MgGeN2 (P3m1) / WC (remark: doubtful: the gap is so narrow that the bands may be crossed or inverted) / calculated direct gap E_g,dir 0.116 eV [measured: MgGeN2 (Pna21): band gap = 4.28 eV (film, optical transmittance)]
GeSi₃ (P4̄m2), +3.6% (110) biaxial strain, out-of-plane dimension fixed / PBE0 / calculated direct gap E_g,dir 2.140 eV